1:2 ordered perovskite Ba3ZnTa2O9: calculated and measured properties

Highest zone-center phonon (calculated without LO-TO splitting): measured: 806 cm⁻¹ (polycrystal, Raman) | calculated: r²SCANh 826 cm⁻¹; r²SCAN 811 cm⁻¹
Lattice thermal conductivity at 300 K: measured: 3.9 W/(m K) (thermal conductivity, complex perovskite, ceramic) | calculated: r²SCAN 4.7 W/(m K); Boltzmann equation in r²SCAN 4.74 W/(m K); Boltzmann equation in the hybrid HSE06, by the Boltzmann equation in HSE06 4.27 W/(m K)
Debye temperature: measured: 339 K (polycrystal, calorimetric, T^3 fit of the heat capacity) | calculated: r²SCAN 423 K
Density: measured: 7.944 g/cm³ (perovskite, theoretical density from lattice constants); 7.92 g/cm³ (1:2 ordered hexagonal perovskite, theoretical density from lattice parameters) | calculated: r²SCAN 7.92 g/cm³; r²SCANh 7.97 g/cm³; r²SCAN+rVV10 8 g/cm³; HSE 7.93 g/cm³; HSEsol 8.15 g/cm³